r2SCAN gives gallium on the iron site in FeIrO₄ [#109] (site fraction 1/4) a lattice constant a of 6.284 angstrom, a c of 6.081 angstrom and an avg. dopant–NN distance (6 neighbors) of 1.953 angstrom. r2SCAN gives gold on the platinum site (4-fold site) in Ca₂TaPt₃Si₄ [#21] (site fraction 1/9) a lattice constant a of 5.840 angstrom, a lattice constant b of 5.850 angstrom, a c of 10.54 angstrom, an avg. dopant–NN distance (4 neighbors) of 2.628 angstrom and a lattice volume change on a per-atom basis of 0.664 %. PBEsol gives LaFeSn₃ [#107] a lattice constant a of 4.654 angstrom, a c of 10.74 angstrom, a D_calc of 7.865 g cm⁻³, a mean nearest-neighbour (NN) spacing of 2.619 angstrom and a shortest interatomic contact of 2.402 angstrom. PBEsol predicts that gallium on the nickel site (next to 4 Fe and 8 Ni) in Fe₄Pt₄Ni₅ [#2] (site fraction 1/10) has a lattice constant a of 3.638 angstrom, a lattice constant b of 6.906 angstrom, a c of 6.907 angstrom, an avg. dopant–NN distance (12 neighbors) of 2.550 angstrom and a lattice volume change on a per-atom basis of 0.625 %. r2SCAN predicts that tantalum on the vanadium site in MgV₂O₄ [#141] (site fraction 1/8) has a lattice constant a of 5.949 angstrom, a c of 8.560 angstrom, an avg. dopant–NN distance (6 neighbors) of 2.005 angstrom and a lattice volume change on a per-atom basis of 2.922 %. r2SCAN gives HfZrN₂ [#187] a lattice constant a of 3.159 angstrom and a c of 5.455 angstrom. r2SCAN predicts that lead on the gallium site (site 3 of 6) in Ga₆AlP₃As₄ [#8] (site fraction 1/18) has a lattice constant a of 6.867 angstrom, a lattice constant b of 3.966 angstrom, a c of 22.89 angstrom, an avg. dopant–NN distance (4 neighbors) of 2.723 angstrom and a lattice volume change on a per-atom basis of 2.195 %. r2SCAN predicts that ruthenium on the copper site in Cu₂HgSiS₄ [#31] (site fraction 1/8) has a lattice constant a of 7.625 angstrom, a lattice constant b of 6.477 angstrom, a c of 6.290 angstrom, an avg. dopant–NN distance (4 neighbors) of 2.385 angstrom and a lattice volume change on a per-atom basis of 1.058 %. r2SCAN gives tantalum on the tin site in Ag₂CdSnS₄ [#31] (site fraction 1/4) a lattice constant a of 8.110 angstrom, a lattice constant b of 7.158 angstrom, a c of 6.790 angstrom, an avg. dopant–NN distance (4 neighbors) of 2.299 angstrom and a lattice volume change on a per-atom basis of 0.176 %. r2SCAN predicts that ScInAlN3 [P2/m] has a lattice constant a of 5.427 angstrom, a lattice constant b of 3.129 angstrom and a c of 7.666 angstrom. r2SCAN predicts that zinc on the magnesium site in Ba₂MgAu [#160] (site fraction 1/7) has a lattice constant a of 4.774 angstrom, a c of 25.75 angstrom, an avg. dopant–NN distance (3 neighbors) of 2.715 angstrom and a lattice volume change on a per-atom basis of -1.087 %. r2SCAN gives MoRu2Ni [P4/mmm] a lattice constant a of 3.807 angstrom and a c of 3.650 angstrom. r2SCAN predicts that Sc3IrGa5 [P31m] has a lattice constant a of 6.635 angstrom and a c of 4.098 angstrom. r2SCAN predicts that Zr₆C₃N₂ [#12] has a lattice constant a of 5.736 angstrom, a lattice constant b of 9.912 angstrom, a c of 5.700 angstrom, a D_calc of 6.652 g cm⁻³, a mean nearest-neighbour (NN) spacing of 2.247 angstrom and a conventional unit-cell parameter β of 109.6 °. r2SCAN gives Y2CoNi3Si3Ge [P-4m2] a lattice constant a of 3.964 angstrom, a c of 9.491 angstrom, a D_calc of 6.343 g cm⁻³, a mean nearest-neighbour (NN) spacing of 2.462 angstrom, an average distance from Ge to its 4 nearest neighbors of 2.338 angstrom and an average distance from Si to its 4 nearest neighbors of 2.321 angstrom. r2SCAN gives NiAuSn₄ [#14] a lattice constant a of 6.506 angstrom, a lattice constant b of 6.497 angstrom, a c of 6.657 angstrom, a D_calc of 8.696 g cm⁻³, a mean nearest-neighbour (NN) spacing of 2.556 angstrom and a conventional unit-cell parameter β of 97.52 °. r2SCAN gives arsenic on the oxygen site in NaCl-type barium monoxide (site fraction 1/16) a lattice constant a of 5.627 angstrom, an avg. dopant–NN distance (6 neighbors) of 3.047 angstrom and a lattice volume change on a per-atom basis of 4.549 %. r2SCAN+D3(BJ) gives Y₂SSe₂ [#160] a lattice constant a of 4.090 angstrom, a c of 28.25 angstrom, a D_calc of 4.476 g cm⁻³, a mean nearest-neighbour (NN) spacing of 2.747 angstrom and an average distance from Se to its 3 nearest neighbors of 2.873 angstrom. PBEsol predicts that LaAuIn3 [Fmm2] has a lattice constant a of 6.400 angstrom, a lattice constant b of 6.398 angstrom, a c of 12.09 angstrom, a D_calc of 9.132 g cm⁻³, a mean nearest-neighbour (NN) spacing of 2.836 angstrom and an average distance from Au to its 5 nearest neighbors of 2.727 angstrom. r2SCAN gives PdCo7Si2Ge2 [Pm] a lattice constant a of 5.063 angstrom, a lattice constant b of 3.789 angstrom and a c of 7.136 angstrom. r2SCAN gives Rb₂Cu₂HfTe₄ [#21] a lattice constant a of 6.208 angstrom, a lattice constant b of 14.95 angstrom, a c of 6.208 angstrom, a D_calc of 5.688 g cm⁻³, a mean nearest-neighbour (NN) spacing of 2.921 angstrom and an average distance from Cu to its 4 nearest neighbors of 2.666 angstrom. r2SCAN predicts that nickel on the silver site in chalcopyrite silver aluminum diselenide (site fraction 1/8) has a lattice constant a of 5.954 angstrom, a c of 10.89 angstrom, an avg. dopant–NN distance (4 neighbors) of 2.460 angstrom and a lattice volume change on a per-atom basis of -1.790 %. r2SCAN predicts that bromine on the oxygen site in perovskite LaNiO₃ [#167] (site fraction 1/24) has a lattice constant a of 5.545 angstrom, a c of 13.29 angstrom, an avg. dopant–NN distance (2 neighbors) of 2.230 angstrom and a lattice volume change on a per-atom basis of 4.987 %. PBEsol predicts that Ti substituting for Y (15-fold site) in Y5Si3 [P63/mcm] (1 in 20) has a lattice constant a of 8.332 angstrom, a c of 6.239 angstrom, an avg. dopant–NN distance (15 neighbors) of 3.380 angstrom and a lattice volume change on a per-atom basis of -1.910 %. r2SCAN gives InPb₂I₅ [#69] a lattice constant a of 12.67 angstrom, a lattice constant b of 12.68 angstrom and a c of 15.43 angstrom. r2SCAN gives Ta4NbIr5 [P4/mmm] a lattice constant a of 2.868 angstrom and a c of 19.26 angstrom. PBEsol predicts that silicon on the aluminum site (14-fold site) in LaCr₄Al₈ [#12] (site fraction 1/16) has a lattice constant a of 10.23 angstrom, a lattice constant b of 8.953 angstrom, a c of 4.974 angstrom, an avg. dopant–NN distance (14 neighbors) of 2.875 angstrom and a lattice volume change on a per-atom basis of -0.995 %. Experimentally, LaPt2 (Fd-3m) has a = 7.774 Å (diffraction). r2SCAN gives cubic Laves phase LaPt₂ a lattice constant a of 7.819 angstrom. r2SCAN gives arsenic on the tellurium site in CsRbHgTe [#216] (site fraction 1/8) a lattice constant a of 8.798 angstrom, an avg. dopant–NN distance (8 neighbors) of 3.776 angstrom and a lattice volume change on a per-atom basis of -0.870 %. PBEsol predicts that PdAu₃In₂ [#12] has a lattice constant a of 13.05 angstrom, a lattice constant b of 3.765 angstrom, a c of 9.637 angstrom, a D_calc of 14.12 g cm⁻³, a mean nearest-neighbour (NN) spacing of 2.794 angstrom and a conventional unit-cell parameter β of 112.9 °. r2SCAN predicts that SrMg₂PtSi [#107] has a lattice constant a of 4.460 angstrom and a c of 11.14 angstrom. r2SCAN predicts that tantalum on the iridium site in NbIr [#123] (site fraction 1/16) has a lattice constant a of 2.879 angstrom, a c of 3.872 angstrom, an avg. dopant–NN distance (12 neighbors) of 2.912 angstrom and a lattice volume change on a per-atom basis of 1.338 %.